| Formula | Space group | System | Method | Remark | Highest-frequency Γ mode without LO–TO splitting [cm^-1] | measured |
|---|---|---|---|---|---|---|
| GaAlNP | Pmm2 | - | GGA-PBE | without LO-TO splitting | 552 | - |
| ordered Ga0.75Al0.25N | P3m1, #156 | - | GFN1-xTB (tight binding) | without LO-TO splitting | 521 | - |
| MoPb2 | P6_222, #180 | - | PET-OMAD-S (machine-learned potential) | without LO-TO splitting | 158 | - |
| HfSe8Sn2Zr | - | two-dimensional crystal, +2.4% uniaxial strain in its plane, at right angles to a shortest lattice vector | GGA-PBEsol | without LO-TO splitting | 230 | - |
| LaLuS8Ta2 | Cm, #8 | - | PET-OMat-S (machine-learned potential) | without LO-TO splitting | 449 | - |
| HfN3Zr2 | P-3m1, #164 | - | PET-OMat-S (machine-learned potential) | without LO-TO splitting | 508 | - |
| MoNb | Cmmm, #65 | -1% biaxial strain in the (001) plane | DFT-LDA | without LO-TO splitting | 259 | - |
| Co3GeNiSi3 | R3, #146 | - | PET-OMat-S (machine-learned potential) | without LO-TO splitting | 405 | - |
| Cd2IP | R3m, #160 | -1.5% biaxial strain in the (0001) plane | DFT-LDA | without LO-TO splitting | 315 | - |
| CoMnNiRu | Pmmm, #47 | - | GGA-PBE | without LO-TO splitting | 251 | - |
| Mg2HfZrO6 | Fm-3m | - | MACE-MPA-0 (machine-learned potential) | without LO-TO splitting | 896 | - |
| B2NP | C2/m | - | PET-OMat-S+D3(BJ) (machine-learned potential) | without LO-TO splitting | 1215 | - |
| CaSrZrSnO6 | P4/mmm | - | MACE-MPA-0 (machine-learned potential) | without LO-TO splitting | 777 | - |
| InO3Sc | R3m, #160 | on the lattice of InAlO3 | GGA-PBEsol | without LO-TO splitting | 788 | - |
| HfS4Sn | P-4m2, #115 | - | PET-OMat-S (machine-learned potential) | without LO-TO splitting | 371 | - |
| AlIn3As4 | P-43m | - | PET-OMAD-S (machine-learned potential) | without LO-TO splitting | 318 | - |
| low quartz (O2Si) | - | - | PBE+D4 | without LO-TO splitting | 1104 | highest zone-centre phonon = 1157 cm⁻¹ (1.5 K, infrared reflectivity fit) |
| ordered Sn0.5Si0.5O2 | Cmmm, #65 | +6.75% shear strain between [001] and [010] | GGA-PBEsol | without LO-TO splitting | 828 | - |
| BPS4 | I222, #23 | +3.6% biaxial strain in the (001) plane, other dimensions held | CHGNet 0.3.0+D3(BJ) (machine-learned potential) | doubtful: it relaxed to a cell whose proportions differ from the given one's by over 8%; without LO-TO splitting | 592 | - |
| α-Li3N | - | +1% biaxial strain in the (0001) plane, other dimensions held | GGA-PBEsol | without LO-TO splitting | 688 | - |
| GeTeZr | P4/nmm, #129 | -2.4% uniaxial strain along [001] | r2SCAN+rVV10 | without LO-TO splitting | 249 | - |
| SiTi | F-43m, #216 | at 12 GPa | r2SCAN meta-GGA | without LO-TO splitting | 389 | - |
| WSeO6 | P4/mmm | - | MACE-MPA-0 (machine-learned potential) | without LO-TO splitting | 711 | - |
| ordered NiGe0.25Si0.75 | Pm, #6 | - | PET-OMat-S (machine-learned potential) | without LO-TO splitting | 393 | - |
| ordered K0.6Na0.4Br | I4/mmm, #139 | - | GGA-PBE | without LO-TO splitting | 155 | - |
| GaInMg2O5 | P6_3/mmc, #194 | - | SevenNet-l3i5 (machine-learned potential) | without LO-TO splitting | 630 | - |
| alpha-Cl2Mg | R-3m, #166 | +2.4% biaxial strain in the (0001) plane | PBE+D3(BJ) | without LO-TO splitting | 326 | - |
| Al5InN3P3 | P3m1, #156 | - | PET-OMAD-S (machine-learned potential) | without LO-TO splitting | 672 | - |
| GeHfO4 | Pmmn, #59 | - | MACE-MPA-0 (machine-learned potential) | doubtful: it relaxed to a cell whose proportions differ from the given one's by over 8%; without LO-TO splitting | 726 | - |
| Ge2SiZr | Pmm2, #25 | - | MACE-MPA-0 (machine-learned potential) | without LO-TO splitting | 304 | - |
| CuO2Sn | - | two-dimensional crystal, +2.4% biaxial strain in its plane | r2SCAN meta-GGA | without LO-TO splitting | 510 | - |
| Pb2SSe | Pmm2 | - | GGA-PBE | without LO-TO splitting | 99 | - |